{"formula": "B₄P₂AsSb", "sg": "P4̄m2, tetragonal", "xc": "r²SCAN", "calculated minimum direct band gap [eV]": 0.956}
{"formula": "GaAl₂As₂Sb", "sg": "I4̄m2, tetragonal", "case": "at 1.5 gigapascals", "xc": "r²SCAN", "calculated minimum direct band gap [eV]": 1.507}
{"formula": "AlGeTe₃", "sg": "P3̄1m, trigonal", "xc": "optPBE-vdW", "calculated minimum direct band gap [eV]": 0.929}
{"formula": "K₃H₂F", "sg": "P3̄m1, trigonal", "xc": "r2SCAN0", "calculated minimum direct band gap [eV]": 6.126}
{"formula": "Ga₃AlN₄", "sg": "P3m1, trigonal", "case": "under biaxial strain of -2.4% in the (0001) plane", "xc": "HSE", "calculated minimum direct band gap [eV]": 3.735, "measured": "Ga3AlN4 (alloy, P63mc): band gap = 3.95 eV (film, 106 nm, 300 K, spectroscopic ellipsometry)"}
{"formula": "CuAu-type CuInS₂", "case": "biaxially strained by +3% in the (110) plane, cell otherwise fixed", "xc": "r²SCAN", "remark": "doubtful: the gap is so narrow that the bands may be crossed or inverted", "calculated minimum direct band gap [eV]": 0.113, "measured": "unstrained CuInS2 (chalcopyrite, I-42d): band gap = 1.5 eV (298 K)"}
{"formula": "RbCuTe", "sg": "P-6m2", "case": "on the lattice of KCuTe", "xc": "evGW0@r2SCAN", "calculated minimum direct band gap [eV]": 1.785}
{"formula": "SnGe₂Si₅", "sg": "Pmm2, orthorhombic", "xc": "HSE", "calculated minimum direct band gap [eV]": 0.920}
{"formula": "CsRbZn₂P₂", "sg": "P3̄m1, trigonal", "xc": "HSE", "calculated minimum direct band gap [eV]": 1.426}
{"formula": "AgSnGaF₆", "sg": "P3, trigonal", "case": "under biaxial strain of +3% in the (0001) plane", "xc": "HSE", "calculated minimum direct band gap [eV]": 5.181}
{"formula": "Cd₄MgS₄Se", "sg": "R3m, rhombohedral", "case": "under biaxial strain of +0.8% in the (112̄0) plane", "xc": "HSE", "calculated minimum direct band gap [eV]": 1.768}
{"formula": "HfZrO₄", "sg": "P4̄m2, tetragonal", "xc": "r²SCAN", "calculated minimum direct band gap [eV]": 4.928}
{"formula": "MgHfN₂", "sg": "R3̄m, rhombohedral", "case": "-1.5% uniaxial strain parallel to [0001]", "xc": "LDA (VWN)", "calculated minimum direct band gap [eV]": 2.182}
{"formula": "stannite Cu₂CdSiTe₄", "sg": "I4̄2m, tetragonal", "case": "biaxially strained by +3% in the (110) plane, cell otherwise fixed", "xc": "r²SCAN", "calculated minimum direct band gap [eV]": 0.444}
{"formula": "PNO", "sg": "Cc, monoclinic", "case": "under biaxial strain of +3% in the (001) plane", "xc": "HSE", "calculated minimum direct band gap [eV]": 6.913, "strain energy per atom [meV atom⁻¹]": 5.478, "average in-plane normal stress (+ tensile, − compressive) [GPa]": 2.562}
{"formula": "4H-SnS₂", "xc": "LMBJ", "calculated minimum direct band gap [eV]": 2.410, "measured": "SnS2 (CdI2 type (C6), P-3m1): smallest direct gap = 2.88 eV (direct transition, optical absorption)"}